Computed values

ZrTiNbAu (space group P4mm, tetragonal) was studied in HSE06 (remark: doubtful), where its mean Fermi velocity equals 4.223 10⁵ m/s.

InNbO4 (indium niobate) (space group F-43m, cubic) (in the unit cell of YNbO4) was studied in BEEF-vdW (remark: without LO-TO splitting), where its highest zone-center phonon frequency equals 847 cm⁻¹. In experiments on unstrained InNbO4 (P2/c), the highest zone-centre phonon is 817 cm⁻¹ (powder, Raman spectroscopy).